{"compound": "Tl(BF4)F2", "space_group": "P21/c", "method": "r²SCAN+rVV10", "volume [Å³ per atom]": 12.3}
{"compound": "PaON", "space_group": "P4/nmm", "method": "r²SCAN", "volume [Å³ per atom]": 13.1}
{"compound": "Y3Ni", "space_group": "Cmcm", "system": "no spin", "method": "r²SCAN", "volume [Å³ per atom]": 27.0}
{"compound": "BeCN2", "space_group": "P21/c", "method": "r²SCAN+rVV10", "volume [Å³ per atom]": 7.5}
{"compound": "SrThSc2Si2", "space_group": "I4mm", "method": "GGA-PBEsol", "volume [Å³ per atom]": 24.3}
{"compound": "AgGaTe2", "space_group": "I-42d", "method": "r²SCAN+rVV10", "volume [Å³ per atom]": 30.1, "measured": "volume = 29.51 Å³/atom (diffraction)"}
{"compound": "CeRh2In", "space_group": "Fm-3m", "method": "GGA-PBE", "volume [Å³ per atom]": 19.2}
{"compound": "RhTe2", "space_group": "Pa-3", "method": "r²SCAN", "volume [Å³ per atom]": 22.9, "measured": "volume = 22.27 Å³/atom (diffraction)"}
{"compound": "RuBe2Si", "space_group": "Fm-3m", "method": "r²SCAN", "volume [Å³ per atom]": 10.3}
{"compound": "Cs2NaCaF5", "space_group": "Pmmm", "method": "r²SCAN", "volume [Å³ per atom]": 19.8}
{"compound": "CaSnS3", "space_group": "R-3", "method": "GGA-PBEsol", "volume [Å³ per atom]": 23.5}
{"compound": "LaLuSi", "space_group": "I4/mmm", "method": "r²SCAN+rVV10", "volume [Å³ per atom]": 26.8}
{"compound": "Pb2MnO6", "space_group": "P312", "method": "r²SCAN+U", "volume [Å³ per atom]": 12.2}
{"compound": "AgNiF4", "space_group": "Cmmm", "method": "r²SCAN", "volume [Å³ per atom]": 12.7}
{"compound": "EuCo2P2", "space_group": "I4/mmm", "method": "r²SCAN", "volume [Å³ per atom]": 15.4}
{"compound": "ThOs2Si2", "space_group": "I4/mmm", "method": "r²SCAN", "volume [Å³ per atom]": 17.4}
{"compound": "CrB-type ThRu", "method": "GGA-PBE", "volume [Å³ per atom]": 22.5}
{"compound": "BaCaRuSi", "space_group": "P4/nmm", "method": "r²SCAN+rVV10", "volume [Å³ per atom]": 29.8}
{"compound": "Er2ScNi2", "space_group": "I4/mmm", "method": "r²SCAN", "volume [Å³ per atom]": 19.8}
{"compound": "Be2Al3As3I4", "space_group": "C2", "method": "HSE06+D3", "volume [Å³ per atom]": 26.2}
{"compound": "RbIF4", "space_group": "I4/mcm", "method": "r²SCAN+rVV10", "volume [Å³ per atom]": 20.3}
{"compound": "CsTiPt5Pb2", "space_group": "P4/mmm", "method": "r²SCAN+rVV10", "volume [Å³ per atom]": 22.5}
{"compound": "rhenium disilicide", "space_group": "I4/mmm", "method": "r²SCAN", "volume [Å³ per atom]": 13.0, "measured": "volume = 12.58 Å³/atom (diffraction)"}
{"compound": "SrBe2Si2O7", "space_group": "Pmn21", "method": "r²SCAN", "volume [Å³ per atom]": 10.7}
{"compound": "Ra2ZnN2", "space_group": "I4/mmm", "method": "r²SCAN+rVV10", "volume [Å³ per atom]": 24.0}
{"compound": "MgInCl3", "space_group": "R-3", "method": "r²SCAN+rVV10", "volume [Å³ per atom]": 27.4}
{"compound": "RhAgZn2", "space_group": "P4/mmm", "method": "r²SCAN", "volume [Å³ per atom]": 14.2}
{"compound": "Cs2LiVO4", "space_group": "Cmc21", "method": "r²SCAN", "volume [Å³ per atom]": 18.9, "measured": "volume = 19.02 Å³/atom (diffraction)"}
{"compound": "SrSeCl", "space_group": "P21/c", "method": "vdW-DF-cx", "volume [Å³ per atom]": 28.8}
{"compound": "Ga9Al7O24", "space_group": "R3", "method": "r²SCAN", "volume [Å³ per atom]": 9.1}
{"compound": "Y2SiI", "space_group": "P-3m1", "method": "r²SCAN", "volume [Å³ per atom]": 29.4}
{"compound": "Rb3LuI6", "space_group": "P21/c", "method": "r²SCAN+rVV10", "volume [Å³ per atom]": 45.2}